Task: estimate the hybrid DFT (HSE06) result for Ga4N3P (Cm) (remark: doubtful: it includes the strain energy of another functional's geometry).
Answer: formation energy -0.3 eV/atom

Task: estimate the EAM (force field) result for TaPt2Ni (Pmmn).
Answer: lowest optical phonon at the zone centre (negative if imaginary) 56.52 cm⁻¹

Q: What does PET-OMat-S (machine-learned potential) give for LaRhPdSbAs (P4/nmm)?
A: The bulk modulus is 109 GPa.

Q: What does DFT (r2SCAN) give for ordered Mg0.25Cd0.75Se0.5Te0.5 (P3m1)?
A: The volume is 32 Å³/atom.

Q: What does v2-sregTM give for manganese tetraboride (MnB4) (Immm) (-2.4% equibiaxial strain in (100))?
A: The magnetic moment is 0.1 μB/atom.

Task: estimate the hybrid DFT (HSE06) result for 87R-carborundum (+1.2% equibiaxial strain in (11-20)).
Answer: lattice constant a 3.098 Å, lattice constant c 221.3 Å, density 3.174 g/cm³, mean distance to the nearest neighbour 1.889 Å, shortest distance from C to its first shell of neighbours 1.888 Å and longest distance from C to its first shell of neighbours 1.910 Å
In the lab, unstrained SiC (75R, R3m) shows a = 3.073, c = 188.5 Å. In the lab, unstrained SiC (phase not stated) shows a density of 3.22 g/cm³ (true density).

Q: What does DFT (r2SCAN) give for LaCuSi (P4/nmm)?
A: The formation energy is -0.6 eV/atom.

Q: What does DFT-PBEsol give for MnFe2Ni (P4/mmm) (-1.6% equibiaxial strain in (001)) (remark: doubtful)?
A: The strain normal to the (001) plane is 1.533 %.

Task: estimate the MACE-MPA-0 (machine-learned potential) result for RuPt2CoGe2 (P-6m2).
Answer: shear modulus (Hill average) 19.10 GPa, Young's modulus (Hill average) 55.58 GPa, elastic constant C11 254.8 GPa, elastic constant C12 243.2 GPa, elastic constant C13 151.2 GPa and elastic constant C33 260.9 GPa

Q: What does DFT-PBEsol give for Fe9Al2Si (P-3m1)?
A: The bulk modulus is 189 GPa.

Task: estimate the GFN1-xTB (tight binding) result for ordered In0.25Ga0.75N (Pmm2).
Answer: bulk modulus 93 GPa

Q: What does MACE-MPA-0 (machine-learned potential) give for V3Rh2Pt (P4/mmm) (remark: without LO-TO splitting)?
A: The highest zone-center phonon is 245 cm-1.

Q: What does hybrid DFT (HSE06) give for SrLi2Au2Al2 (R-3m) (remark: without LO-TO splitting)?
A: The highest zone-center phonon is 349 cm-1.

Task: estimate the hybrid DFT (HSE06) result for Ti4B2SnPb (P2/m).
Answer: calculated band gap 0.0 eV

Task: estimate the hybrid DFT (HSE06) result for Ca4Zn2As2BiSb (Cm).
Answer: calculated band gap 1.0 eV

Task: estimate the DFT-PBEsol result for MgLuAg2 (P4/mmm).
Answer: calculated band gap 0.0 eV

Task: estimate the hybrid DFT (HSE06) result for ordered WSe1.2Te0.8 (P-3m1).
Answer: density of states within about 0.4 eV of the Fermi level 0.294 states/eV per atom

Task: estimate the DFT-PBEsol result for ScAlTa2O8 (P2).
Answer: calculated band gap 3.5 eV

Task: estimate the MACE-MPA-0 (machine-learned potential) result for AlW8 (I4/mmm) (remark: without LO-TO splitting).
Answer: highest zone-center phonon 272 cm-1

Q: What does DFT-PBEsol give for YFeB (P4/nmm) (+3% biaxial strain in the (001) plane, other dimensions held) (remark: doubtful)?
A: The mean distance to the nearest neighbour is 2.283 Å, the shortest distance from Y to its first shell of neighbours is 2.831 Å and the longest distance from Y to its first shell of neighbours is 2.882 Å.

Task: estimate the N12 result for Hf2VIn (P4/mmm).
Answer: formation energy -0.1 eV/atom

Q: What does HSE12 give for BaGeAs2O8 (C2/m) (-1.6% equibiaxial strain in (001))?
A: The onset of strong absorption (10 per μm) is 7.025 eV, the reflectance at 589 nm is 7.106 %, the refractive index at 589 nm is 1.727, the extinction coefficient at 589 nm is 0.000, the refractive index at 193 nm is 1.997 and the extinction coefficient at 193 nm is 0.050.

Task: estimate the DFT-PBEsol result for SrPdCl6 (R-3).
Answer: calculated band gap 1.3 eV

Task: estimate the DFT-PBEsol result for ZrRuCoAl (F-43m).
Answer: lattice constant a 6.115 Å, density 8.081 g/cm³ and mean distance to the nearest neighbour 2.648 Å

Q: What does DFT-PBEsol give for Sc2Hg3Sb4 (P-43m) (+2.4% axial strain in the [110] direction) (remark: doubtful: the gap is so narrow that the bands may be inverted)?
A: The electron effective mass is 0.44 m_e.

Task: estimate the DFT-PBEsol result for post-perovskite magnesium metagermanate (under an applied pressure of 2 GPa).
Answer: hole mass (harmonic mean over directions) 1.728 m_e

Q: What does MACE-MPA-0 (machine-learned potential) give for WPd4Ag (Pmmm)?
A: The bulk modulus is 163 GPa.

Q: What does DFT-PBEsol give for Ag2SnGeSi2P6 (P1) (P1 order with 43% unlike pairs)?
A: The density of states within about 0.4 eV of the Fermi level is 0.146 states/eV per atom and the energy relative to the P1 order with 71% unlike pairs is -1.705 meV/atom.

Task: estimate the r2SCAN+rVV10 result for ordered Sn0.5Si1.5O3 (R3) (R3-ordered, unlike-pair fraction 50%).
Answer: density 4.034 g/cm³, mean distance to the nearest neighbour 1.823 Å, lattice constant a 4.721 Å and lattice constant c 38.26 Å

Task: estimate the optB88-vdW result for MgZnHg2Te4 (I-42m).
Answer: elastic constant C13 37.54 GPa, elastic constant C33 51.50 GPa, elastic constant C44 17.30 GPa, Poisson's ratio (Hill average) 0.366, longitudinal speed of sound in a polycrystal 3.153 km/s and transverse speed of sound in a polycrystal 1.451 km/s

Task: estimate the SCAN+rVV10 result for rhombohedral arsenic(III) telluride (+0.8% axial strain in the [0001] direction).
Answer: volume 28 Å³/atom
Experimentally, unstrained As2Te3 (C2/m) has a volume of 28.45 Å³/atom (diffraction).

Task: estimate the PET-OMAD-S (machine-learned potential) result for In5P2Bi2Sb (C2) (-1.5% equibiaxial strain in (001)).
Answer: volume 31 Å³/atom